Calculated properties

Compound, Symmetry, System, Theory, Result, observed
Mo₂SSe₃, -, "two-dimensional crystal, uniaxial strain of -1% in the sheet plane, transverse to the shortest primitive vector", DFT (PBEsol), a 3.242 Å; b-axis lattice constant 5.542 Å; nearest-neighbor distance averaged over all atoms 2.447 Å; thickness between the outermost atoms 3.387 Å; smallest first-neighbour distance of selenium 2.504 Å; longest center-to-vertex distance in the Se coordination polyhedron 2.518 Å, -
W2TiVO8, Cm, -, DFT (r2SCAN), a 10.03 Å; b-axis lattice constant 3.852 Å; c 7.783 Å; ρ 7.327 g/cc; nearest-neighbor distance averaged over all atoms 1.917 Å; conventional unit-cell parameter β 116.3 degrees, -
RuCoNi intermetallic, C2/m, -, DFT (r2SCAN), a 9.306 Å; b-axis lattice constant 2.628 Å; c 6.012 Å; ρ 10.26 g/cc; nearest-neighbor distance averaged over all atoms 2.472 Å; conventional unit-cell parameter β 105.6 degrees, -
ScZnTlC₂ (scandium zinc thallium carbide), P4̄m2, at 20 GPa, DFT (PBE), a 3.681 Å; c 5.216 Å; ρ 7.957 g/cc; nearest-neighbor distance averaged over all atoms 2.191 Å; smallest first-neighbour distance of carbon 2.144 Å; longest center-to-vertex distance in the C coordination polyhedron 2.144 Å, -
RuCo₄ intermetallic, I4/mmm, at 3 GPa, DFT (PBE), a 2.547 Å; c 17.45 Å; ρ 9.883 g/cc; nearest-neighbor distance averaged over all atoms 2.479 Å; average distance from the Co site to its 12 nearest neighbors 2.510 Å, -
hcp Cd, P63/mmc, at 4 GPa, DFT (PBEsol), a 2.923 Å; c 5.358 Å; ρ 9.416 g/cc; nearest-neighbor distance averaged over all atoms 2.923 Å; smallest first-neighbour distance of cadmium 2.923 Å; longest center-to-vertex distance in the Cd coordination polyhedron 3.166 Å, "Cd (hexagonal, P63/mmc) at ambient pressure: a = 3, c = 5.6 Å, density = 8.65 g/cm³ (298 K)"
boron nitride, P6̄m2, biaxially strained by +3% in the (0001) plane, rev-vdW-DF2, a 2.586 Å; c 6.480 Å; ρ 2.196 g/cc; nearest-neighbor distance averaged over all atoms 1.493 Å; smallest first-neighbour distance of nitrogen 1.493 Å; longest center-to-vertex distance in the N coordination polyhedron 1.493 Å, "unstrained BN (cubic, zincblende, F-43m): density = 3.48 g/cm³ (theoretical density); unstrained BN (α-BN, graphite type, P-6m2): a = 2.504, c = 6.674 Å"
Al₂Ga₂PSb₃, Amm2, -, DFT (PBEsol), a 4.222 Å; b-axis lattice constant 8.448 Å; c 11.94 Å; ρ 4.600 g/cc; nearest-neighbor distance averaged over all atoms 2.522 Å; smallest first-neighbour distance of phosphorus 2.430 Å, -
WTiO₄ (tungsten titanium oxide), Cmmm, uniaxially strained by +2.25% along [001], DFT (LDA), a 6.529 Å; b-axis lattice constant 6.739 Å; c 2.878 Å; ρ 7.754 g/cc; nearest-neighbor distance averaged over all atoms 1.954 Å; smallest first-neighbour distance of tungsten 1.940 Å, -
Al2GeSiO7, Cm, -2.25% biaxial strain in the (001) plane, DFT (PBEsol), a 6.209 Å; b-axis lattice constant 7.662 Å; c 4.988 Å; ρ 3.941 g/cc; nearest-neighbor distance averaged over all atoms 1.702 Å; smallest first-neighbour distance of silicon 1.588 Å, -
Cd₈Se₃Te₅, Pm, uniaxially strained by -3.6% along [010], DFT (r2SCAN), a 7.965 Å; b-axis lattice constant 4.367 Å; c 15.08 Å; ρ 5.687 g/cc; nearest-neighbor distance averaged over all atoms 2.718 Å; smallest first-neighbour distance of tellurium 2.789 Å, -
TiWO₅ (titanium tungsten oxide), Pm, biaxially strained by +1% in the (001) plane, DFT (r2SCAN), a 6.205 Å; b-axis lattice constant 3.745 Å; c 7.311 Å; ρ 6.100 g/cc; nearest-neighbor distance averaged over all atoms 1.867 Å; smallest first-neighbour distance of titanium 1.877 Å, -
rhombohedral antimony, R3̄m, biaxially strained by +2% in the (0001) plane, DFT (PBEsol), a 4.413 Å; c 10.82 Å; ρ 6.651 g/cc; nearest-neighbor distance averaged over all atoms 2.957 Å; smallest first-neighbour distance of antimony 2.957 Å; longest center-to-vertex distance in the Sb coordination polyhedron 3.304 Å, "unstrained Sb (R-3m): density = 6691 kg/m³, or 6.691 g/cm³ (293 K); unstrained Sb (rhombohedral, R-3m): a = 4.31, c = 11.25 Å"
PbBi₆Te₁₀ (lead bismuth telluride), R3̄m, biaxially strained by -0.75% in the (0001) plane, PBE+D3(BJ), a 4.369 Å; c 102.6 Å; ρ 8.040 g/cc; nearest-neighbor distance averaged over all atoms 3.106 Å; smallest first-neighbour distance of tellurium 3.058 Å; longest center-to-vertex distance in the Te coordination polyhedron 3.238 Å, "unstrained PbBi6Te10 (trigonal, R-3m): a = 4.406, c = 102.54 Å"
B2 CoAl, Pm-3m, at 9 GPa, DFT (r2SCAN), a 2.783 Å; ρ 6.622 g/cc; nearest-neighbor distance averaged over all atoms 2.410 Å; smallest first-neighbour distance of cobalt 2.410 Å; longest center-to-vertex distance in the Co coordination polyhedron 2.410 Å; relative volume variation -4.051 %, "CoAl (Pm-3m) at ambient pressure: a = 2.86 Å; CoAl (B2, Pm-3m) at ambient pressure: density = 6.14 g/cm³ (from lattice parameters)"
Pb₃P₂As₄Cl₄, P3m1, -, rev-vdW-DF2, a 6.407 Å; c 9.771 Å; ρ 5.379 g/cc; nearest-neighbor distance averaged over all atoms 2.408 Å; smallest first-neighbour distance of chlorine 2.122 Å; longest center-to-vertex distance in the Cl coordination polyhedron 2.599 Å, -
Co₆PdNi intermetallic, Pm, biaxially strained by -3% in the (001) plane, DFT (PBEsol), a 4.203 Å; b-axis lattice constant 2.425 Å; c 8.373 Å; ρ 10.23 g/cc; nearest-neighbor distance averaged over all atoms 2.410 Å; smallest first-neighbour distance of cobalt 2.397 Å, -
NaP₂BiSe₆, P2₁, biaxially strained by +1% in the (001) plane, DFT (PBE), a 7.119 Å; b-axis lattice constant 7.679 Å; c 9.941 Å; ρ 4.696 g/cc; nearest-neighbor distance averaged over all atoms 2.362 Å; smallest first-neighbour distance of bismuth 2.876 Å, -
MnFeAs₂O₆, Cm, biaxially strained by +0.5% in the (001) plane, DFT (PBE), a 5.883 Å; b-axis lattice constant 5.587 Å; c 8.168 Å; ρ 4.431 g/cc; nearest-neighbor distance averaged over all atoms 1.862 Å; smallest first-neighbour distance of arsenic 1.840 Å, -
BaPbSr2Hf4O12, I4/mmm, at 15 GPa, DFT (PBE), a 5.740 Å; c 16.24 Å; ρ 8.847 g/cc; nearest-neighbor distance averaged over all atoms 2.189 Å; smallest first-neighbour distance of hafnium 2.014 Å; longest center-to-vertex distance in the Hf coordination polyhedron 2.047 Å, -
NbMoAs₂ (niobium molybdenum arsenide), Pmm2, biaxially strained by +3% in the (010) plane, DFT (PBEsol), a 3.449 Å; b-axis lattice constant 3.309 Å; c 5.977 Å; ρ 8.246 g/cc; nearest-neighbor distance averaged over all atoms 2.580 Å; smallest first-neighbour distance of molybdenum 2.571 Å, -
Ni3Ag3Sn2, Pmm2, -, DFT (PBE), a 4.456 Å; b-axis lattice constant 5.682 Å; c 5.121 Å; ρ 9.440 g/cc; nearest-neighbor distance averaged over all atoms 2.688 Å; smallest first-neighbour distance of nickel 2.628 Å, -
FePtNi intermetallic, P3m1, biaxially strained by -1% in the (0001) plane, DFT (PBE), a 2.647 Å; c 6.408 Å; ρ 13.23 g/cc; nearest-neighbor distance averaged over all atoms 2.539 Å; smallest first-neighbour distance of platinum 2.647 Å; longest center-to-vertex distance in the Pt coordination polyhedron 2.709 Å, -
HfNbTi2Si4, Pmmm, -0.75% biaxial strain in the (100) plane, DFT (PBEsol), a 3.649 Å; b-axis lattice constant 4.422 Å; c 7.515 Å; ρ 6.565 g/cc; nearest-neighbor distance averaged over all atoms 2.592 Å; smallest first-neighbour distance of hafnium 2.683 Å, -
MgCuP (magnesium copper phosphide), Pnma, -, DFT (PBE), a 6.529 Å; b-axis lattice constant 3.852 Å; c 7.146 Å; ρ 4.391 g/cc; nearest-neighbor distance averaged over all atoms 2.470 Å; smallest first-neighbour distance of copper 2.406 Å, "a = 6.538, b = 3.839, c = 7.175 Å (powder XRD, on the paper's own axes)"
Ta2Se5, Cmmm, -, DFT (PBE), a 5.165 Å; b-axis lattice constant 15.59 Å; c 5.007 Å; ρ 6.233 g/cc; nearest-neighbor distance averaged over all atoms 2.517 Å; shortest interatomic distance involving Ta 2.479 Å, -
Rh3Co2Sn2P, Pbam, -, DFT (PBE), a 5.580 Å; b-axis lattice constant 10.61 Å; c 3.989 Å, -
ZnTiWO₆ (zinc titanium tungsten oxide), Cm, -, DFT (LDA), a 9.495 Å; b-axis lattice constant 3.697 Å; c 6.363 Å; ρ 6.404 g/cc; nearest-neighbor distance averaged over all atoms 1.822 Å; conventional unit-cell parameter β 114.2 degrees, -
Cu₂SnP₂Cl₂, Fmm2, -, PBE+D3(BJ), a 6.112 Å; b-axis lattice constant 7.871 Å; c 11.98 Å; ρ 4.364 g/cc; nearest-neighbor distance averaged over all atoms 2.333 Å; smallest first-neighbour distance of phosphorus 2.128 Å, -
Cu₃Al₅ intermetallic, Pmm2, uniaxially strained by -0.75% along [001], DFT (PBE), a 3.793 Å; b-axis lattice constant 5.643 Å; c 5.393 Å; ρ 4.684 g/cc; nearest-neighbor distance averaged over all atoms 2.631 Å; smallest first-neighbour distance of copper 2.608 Å, -
Pb₃Ti₂SnO₉ (lead titanium tin oxide), P4mm, biaxially strained by -2.4% in the (001) plane, DFT (r2SCAN), a 3.866 Å; c 13.56 Å; ρ 8.029 g/cc; nearest-neighbor distance averaged over all atoms 2.029 Å; smallest first-neighbour distance of titanium 1.761 Å; longest center-to-vertex distance in the Ti coordination polyhedron 2.610 Å, -
Ti₃VO₈ (titanium vanadium oxide), C2/m, -, DFT (PBEsol), a 9.158 Å; b-axis lattice constant 5.827 Å; c 4.577 Å; ρ 4.386 g/cc; nearest-neighbor distance averaged over all atoms 1.922 Å; conventional unit-cell parameter β 90.28 degrees, -